{"compound": "wurtzite GaN with 4.17% Yb on the cation sublattice", "system": "zero stress, one Ga46Yb2N48 special quasirandom structure (SQS), single-domain", "method": "DFT (LDA)", "remark": "not checked against measurements", "C11 [GPa]": 347, "C12 [GPa]": 138, "C13 [GPa]": 107, "C33 [GPa]": 376, "C44 [GPa]": 90}
{"compound": "N dangling bond (backed by two Si and one Ga) near the interface of Si3N4 on the polar faces of Al0.25Ga0.75N", "system": "1.1 Å into the amorphous Si3N4 from interface 1, the metal face, (0001), of Al0.25Ga0.75N against Si3N4, total charge 0, reaction: N-H + H′2 → N-H′ + HH′", "method": "r2SCAN+rVV10", "remark": "one path at one site in one model; an end point may not be fully relaxed; the path dips below its start; not checked against measurements", "energy difference between final and initial states, E_f − Ei [eV]": -0.20}
{"compound": "hydroxylated β-Ga2O3(010), with 5.8 terminal OH and 5.8 bridging OH per nm²", "system": "etch step *Ga + *OH + HF(g) → *Ga-F + H2O(g) (HF turning OH into H2O), 1.37 nm² cell", "method": "HSE06-D3(BJ)//r2SCAN+rVV10", "remark": "not checked against measurements; a better way to the gas may need less", "energy required to desorb the volatile reaction product [eV]": 1.04}
{"compound": "an isolated pair of neutral Sc and Pb atoms", "system": "lowest electronic state found, positive if the Pb end is positive", "method": "scalar-relativistic r2SCAN", "μ at 0.7 Å separation [D]": -2.62, "μ at 0.8 Å separation [D]": -2.62, "μ at 0.9 Å separation [D]": -2.84, "μ at 1 Å separation [D]": -3.48, "μ at 1.1 Å separation [D]": -4.20, "μ at 1.2 Å separation [D]": -6.75}
{"compound": "I2 adsorbed on Si-terminated tetragonal WSi2(112)", "method": "detailed balance with unit sticking on r2SCAN+rVV10//rev-vdW-DF2", "remark": "the same calculation in rev-vdW-DF2 missed its lab check on binding energies; some starts fell apart, so it may be short-lived", "log10(k_des/s⁻¹) at 200 °C": 1.3, "log10(k_des/s⁻¹) at 300 °C": 3.7, "log10(k_des/s⁻¹) at 400 °C": 5.4}
{"compound": "a regular Zn-O bond near the interface of amorphous HfO2 on amorphous InGaZnO4", "system": "0.4 Å into the amorphous HfO2 from interface 1, total charge 0, reaction: Zn-O + H2O → Zn-OH + H-O", "method": "RPBE + transition-state theory with a kT/h prefactor", "remark": "one path at one site in one model; not checked against measurements", "lg(kf/s⁻¹), ZPE-corrected, at 125 °C": 0.1, "lg(kf/s⁻¹), ZPE-corrected, at 400 °C": 5.6, "log10 k_−1 (k_−1 in s⁻¹, reverse step, ZPE-corrected) at 125 °C": -0.6, "log10 k_−1 (k_−1 in s⁻¹, reverse step, ZPE-corrected) at 400 °C": 5.2}
{"compound": "polar orthorhombic (Pca21) Hf0.5Zr0.5O2 with Ho on 6.25% of the cation sites and compensating vacancies on 1.56% of the O sites", "system": "stress-free, one quasi-random Hf15Zr15Ho2O63 cell", "method": "DFT-PBEsol", "remark": "not checked against measurements", "a-axis lattice parameter [angstrom]": 5.254, "b lattice parameter [angstrom]": 5.050, "c lattice parameter [angstrom]": 5.084}
{"compound": "m-hafnium oxide", "system": "B_i defect, N↑ − N↓ equivalent to 0 μB at q = +1 and 1 μB at q = 0", "method": "DFT-r2SCAN", "remark": "one charge is never the lowest (negative U)", "mass-weighted structural difference ΔQ = (Σ mi ΔR_i²)^½ between charge states +1 and 0 [amu^½ Å]": 2.48, "largest single-atom relaxation between charge states +1 and 0 [angstrom]": 0.21}
{"compound": "Si(100)-(2×1), with one H on each dimer atom", "system": "etch step (*Si)2(*SiH)SiF + HCl(g) → (*Si)2SiClF + *SiH2 (HCl breaking the Si-Si dimer bond), 1.18 nm² cell", "method": "r2SCAN+rVV10", "r(Si-Cl) at the TS, bond formed [angstrom]": 3.04, "r(Si-H) at the TS, bond formed [angstrom]": 1.72, "chlorine-hydrogen distance in the transition-state geometry, for the bond that breaks [angstrom]": 1.85, "Si-Si distance at the transition state, a bond that the reaction breaks [angstrom]": 2.92, "minimum possible magnitude of the TS imaginary frequency [cm^-1]": 634}
{"compound": "low-density a-InGaZnO4 (ρ = 5.53 g/cm³)", "system": "O atom (bonded to 3 Ga; 2.87 Å from the defect) at an O vacancy (charge +2; the missing O was bonded to 1 In and 2 Ga; nearest metals In at 2.3 Å, Ga at 2.5 Å, Zn at 2.9 Å, Ga at 3.1 Å and Ga at 3.5 Å)", "method": "DFT-r2SCAN", "remark": "not checked against measurements; a learned potential made the glass; without the cell's charged background, about 0.2 eV higher per unit of positive charge; with the core hole its sign may differ", "O 1s XPS binding energy shift (initial-state approximation) referenced to the mean of all O sites in the defect-free film [eV]": 0.92, "ΔEB(O 1s, initial state) with respect to the same site in the defect-free cell [eV]": 0.16}
{"compound": "a-GaZnO (Ga:Zn = 5:1)", "system": "O atom (bonded to 3 Ga and 1 Zn; 3.26 Å from the defect) at interstitial H (charge -1; as H on metal; nearest metals Ga at 1.6 Å, Ga at 2.4 Å, Ga at 2.9 Å, Ga at 3.0 Å and Zn at 3.1 Å)", "method": "LAK on r2SCAN geometries", "remark": "such values missed their lab check; a learned potential made the glass; usually not the lowest form at this charge; the sign means little, as η is near 1", "¹⁷O C_Q [MHz]": -1.14}
{"compound": "bare C54-TiSi2(001)", "system": "surface Si atom (bonded to 4 Ti, and to 2 C and W of the adsorbate; 0.2 Å above the adsorbate-free surface's top heavy atom) beside intact adsorbed W(CO)6, coverage 0.64 per nm²", "method": "PBEsol ΔSCF on r2SCAN+rVV10 geometries", "remark": "its lab check passed, but had no case like this; the thin slab distorts; the surface is metastable, as it has a lower form; at best metastable, as a reacted form is lower", "Si 2p3/2 binding energy (referenced to the Fermi level, calibrated to one measured line) [eV]": 99.87, "Si 2p3/2 core-level shift with respect to the substrate line [eV]": 0.72}
{"compound": "gaseous ZrCl4(AsH3)⁻", "system": "doublet, anion of: (arsine)tetrachlorozirconium", "method": "ωB97X-D3(BJ)", "energy of zero-point vibrations [eV]": 0.782}
{"compound": "freestanding (0001)-oriented film of wurtzite GaN (P63mc, 4 cation layers thick)", "system": "2×2 cell, with 1 × (N³⁻ added on the positive face and N³⁻ taken off on the negative face) per 35 Å² cell", "method": "r2SCAN+rVV10", "remark": "not checked against measurements", "⟨M–N⟩ bond length of 3-coordinated N at the negative polar (P⁻) termination [angstrom]": 1.86, "average Bader charge of N bonded to 3 cations at the negative polar face [e]": -1.49}
{"compound": "O2 adsorbate on NiSi2(111), Si-terminated", "method": "optB88-vdW//rev-vdW-DF2", "remark": "the same calculation in rev-vdW-DF2 missed its lab check on binding energies; some starts fell apart, so it may be short-lived", "harmonic Gibbs free energy of adsorption at 10 Pa and 200 °C [eV]": -0.96, "harmonic Gibbs free energy of adsorption at 10 Pa and 300 °C [eV]": -0.74, "harmonic Gibbs free energy of adsorption at 10 Pa and 400 °C [eV]": -0.51}
{"compound": "amorphous multicomponent oxide with In, Ga and Zn cations in a mole ratio of 1:3:6", "system": "Zn atom (bonded to 5 O; to 4 O without the defect; 3.86 Å from the defect) at an O vacancy holding one H (charge -1; as H on metal; the missing O was bonded to 2 Ga and 2 Zn; nearest metals Ga at 1.8 Å, Ga at 2.2 Å, Zn at 2.4 Å, Zn at 2.6 Å and Zn at 2.9 Å)", "method": "DFT-r2SCAN", "remark": "such values missed their lab check; a learned potential made the glass; metals trap two of the electrons, and in HSE06 such forms are almost never as stable as charge +1", "⁶⁷Zn NMR quadrupolar coupling parameter C_Q [MHz]": 18.8, "asymmetry parameter of the nuclear quadrupole interaction": 0.10}
{"compound": "bare Cu(111) facet", "system": "reaction Ti(NMe2)4 → Ti(NMe2)3* + NMe2* (dissociative adsorption), slab model with a 0.88 nm² lateral cell", "method": "rev-vdW-DF2//r2SCAN+rVV10", "remark": "not checked against measurements", "reactant adsorption energy (negative if bound) [eV]": -0.97, "E_rxn (product vs. separated reactants) [eV]": -0.57, "E_rxn at the most stable site found (product vs. separated reactants) [eV]": -0.80}
{"compound": "α-cristobalite SiO2(101) with 4.9 Q³ silanols/nm²", "system": "O atom (in C3H9O3Si; bonded to C and Si; accepting an H bond from O; one of 3 alike) of the adsorbed product of the step O-H* + SiPh(OMe)3 → O-Si(OMe)3* + C6H6, adsorbed at an areal density of 0.61/nm²", "method": "r2SCAN ΔSCF on r2SCAN+rVV10 geometries", "remark": "not checked against measurements; the product may have lower forms", "core-level O 1s binding-energy shift (relative to O bonded to C and Si in gaseous SiPh(OMe)3) [eV]": 0.70, "initial-state part of the O 1s shift (relative to O bonded to C and Si in gaseous SiPh(OMe)3) [eV]": 1.27, "final-state (screening) part of the O 1s shift (relative to O bonded to C and Si in gaseous SiPh(OMe)3) [eV]": -0.57}
{"compound": "SrIrP", "space_group": "P213", "system": "r2SCAN structure", "method": "HSE06 + Boltzmann transport with a constant mean free path", "remark": "the same calculation in r2SCAN missed its lab check", "ordinary Hall coefficient R0 in the weak-field limit at 295 K (negative for electron-like carriers) [×10⁻¹⁰ m³/C]": 9.86}
{"compound": "gas-phase dissociation nBuNH2 → NH2CH2CH2 + C2H5", "system": "parent molecule: butylamine", "method": "r2SCAN-D4//ωB97X-D3(BJ)", "remark": "not checked against measurements", "BDE at 0 K [eV]": 3.32}
{"compound": "wurtzite GaN with 33.3% Y on the cation sublattice", "system": "(0001) film, +2% epitaxial strain, one Ga32Y16N48 SQS supercell", "method": "r2SCAN+rVV10", "ECN(Ga)": 3.9, "mean Ga bond length [angstrom]": 1.987, "ECN(Y)": 4.1, "mean Y bond length [angstrom]": 2.253, "ECN(N)": 3.6, "mean N bond length [angstrom]": 2.038}
{"compound": "4H-SiC", "space_group": "P63mc", "system": "O migration by the vacancy mechanism, path: the lowest for long-range travel within one plane, on C's site, paired with a vacancy of C, charge +2", "method": "DFT-HSE06", "remark": "a rival form or path lies close; not checked against measurements", "lowest eigenvalue of the saddle-point elastic dipole tensor relative to the orientation-averaged ground state (positive for lattice expansion) [eV]": -22.0, "intermediate principal value of the saddle-point elastic dipole tensor relative to the orientation-averaged ground state (positive = expansive) [eV]": -1.7, "highest principal value of the activation elastic dipole tensor (saddle point minus orientation-averaged ground state, positive for expansion) [eV]": 31.4}
{"compound": "sandwich of non-crystalline HfO2 between TiN(001) slabs (oxygen content raised by 5.2 atoms per nm²)", "system": "Ti vacancy (in the electrode's outer plane; nearest its centre are Ti at 1.6 Å, O at 1.7 Å and N at 2.2 Å) in a stack", "method": "PBEsol on r2SCAN geometries", "remark": "atoms' shifts narrowly missed their lab check; one small model of the interface; the stack has a lower, rebuilt form; atoms move off their sites", "initial-state shift in the 2p binding energy of one titanium atom caused by the defect centered 1.6 Å away [eV]": -0.55, "initial-state shift in the 1s binding energy of one oxygen atom caused by the defect centered 1.7 Å away [eV]": -0.21, "initial-state shift in the 1s binding energy of one nitrogen atom caused by the defect centered 2.2 Å away [eV]": -0.62, "defect-induced chemical shift of the nitrogen 1s binding energy (initial state, one atom, 3rd highest value among 3 environments at 2.3 Å from the defect centre) [eV]": -0.59, "defect-induced chemical shift of the nitrogen 1s binding energy (initial state, one atom, 2nd highest value among 3 environments at 2.3 Å from the defect centre) [eV]": -0.44, "defect-induced N 1s core-level binding energy shift (initial-state approximation, single atom at 2.3 Å from the defect centre, highest-valued of 3 groups there) [eV]": -0.38}
{"compound": "amorphous multicomponent oxide with In, Ga and Zn cations in a mole ratio of 3:1:1", "system": "O atom (bonded to 1 In and 2 Ga; 3.65 Å from the defect) at interstitial H (charge -1; as a hydroxyl; nearest metals Zn at 2.3 Å, Zn at 2.5 Å, In at 2.5 Å, In at 2.8 Å and Ga at 3.0 Å)", "method": "HSE06 on r2SCAN geometries", "remark": "such values missed their lab check; a learned potential made the glass; metals trap two of the electrons, and in HSE06 such forms are almost never as stable as charge +1; includes a lasting rearrangement of the glass", "¹⁷O C_Q [MHz]": 4.23}
{"compound": "(Mg, Ge)-codoped w-GaN with Mg on 25% and Ge on 25% of cation sites", "system": "no applied stress, one SQS realization with cell contents Ga24Mg12Ge12N48", "method": "r2SCAN+rVV10", "cell volume normalised by the number of cation sites [Å^3]": 23.09, "axial ratio c/a": 1.615, "mean dimensionless internal parameter, u": 0.3785}
{"compound": "gas-phase reaction WCl3(NMe2)3 → WCl3(NMe2)2 + NMe2", "method": "CCSD(T)//PBE0-D3(BJ)", "remark": "not checked against measurements", "bond dissociation enthalpy (BDE) at 298 K [kJ/mol]": 226.3}
{"compound": "hydroxylated monoclinic ZrO2(-111), with 4.5 bridging OH per nm²", "system": "reaction Hf(NMe2)4 → Hf(NMe2)3* + NMe2* (Hf(NMe2)4 = tetrakis(dimethylamido)hafnium), 1.33 nm² cell", "method": "optB88-vdW//r2SCAN+rVV10", "remark": "r2SCAN+rVV10 missed its lab check on barriers; includes a rearrangement of the surface", "activation barrier relative to the adsorbed state [eV]": 1.18}
{"compound": "reaction Al(acac)(CH3)* → Al(acac)* + CH3* on Al-terminated θ-CuAl2(001) precovered with 10.9 O per nm²", "system": "1.46 nm² cell, acac: acetylacetonate", "method": "harmonic transition-state theory on rev-vdW-DF2", "remark": "this method missed its lab check on clean surfaces' barriers; the surface itself rearranges; the layer rearranges into a lower form than its reference; an adsorbed state may be short-lived; the layer has a lower arrangement that the search missed; the barrier may be too high, as the path starts above the reactants' lowest state; counts from the reactant's rearranged layer; the top may be too high, as its layer is in a higher form than the reactant's; may include a further rebuilding of the surface; the path may rise further; only an estimate, as no saddle converged", "log10 of the reverse rate coefficient in s⁻¹ per surface site at 300 °C, for unit coverages of the reacting species": -8.8}
{"compound": "amorphous multicomponent oxide with In, Ga and Zn cations in a mole ratio of 2:1:1", "system": "O atom (bonded to 1 Ga and 3 Zn; 3.82 Å from the defect) at an O vacancy holding two H (charge +2; as one H on metal and a hydroxyl; the missing O was bonded to 1 In, 1 Ga and 1 Zn; nearest metals Ga at 1.8 Å, Zn at 2.1 Å, In at 2.1 Å, Ga at 3.0 Å and Zn at 3.6 Å)", "method": "LAK on r2SCAN geometries", "remark": "such values missed their lab check; a learned potential made the glass; includes a lasting rearrangement of the glass", "¹⁷O C_Q [MHz]": 3.34}
{"compound": "elementary step SiCl4* → SiCl3* + Cl* on the Si termination of tetragonal MoSi2(112) at 7.3 nm⁻² N precoverage", "system": "slab area 1.24 × 10⁻¹⁴ cm² per cell", "method": "optB88-vdW//rev-vdW-DF2", "remark": "the same calculation in rev-vdW-DF2 missed its lab check on clean surfaces' barriers; the surface itself rearranges; the layer rearranges into a lower form than its reference; the layer has a lower arrangement that the search missed; may include a further rebuilding of the surface", "reverse activation barrier from the separately adsorbed products [eV]": 1.67}
{"compound": "Al(Me-amd)I2 adsorbed on Al/Sc-terminated Al3Sc(111)", "system": "Me-amd: N,N'-dimethylacetamidinate", "method": "r2SCAN+rVV10//rev-vdW-DF2", "remark": "the same calculation in rev-vdW-DF2 missed its lab check on binding energies; an adsorbate has partly split; some starts fell apart, so it may be short-lived", "harmonic Gibbs free energy of adsorption at 10 Pa and 200 °C [eV]": -0.52, "harmonic Gibbs free energy of adsorption at 10 Pa and 300 °C [eV]": -0.21, "harmonic Gibbs free energy of adsorption at 10 Pa and 400 °C [eV]": 0.10}
{"compound": "Mo", "space_group": "Im-3m", "system": "(211) surface, unreconstructed", "experiment": "Mo (Im-3m): mean surface energy = 3 J/m²", "method": "RPBE on rescaled PBEsol geometries", "remark": "not checked against measurements", "surface energy per unit area [J/m^2]": 2.7}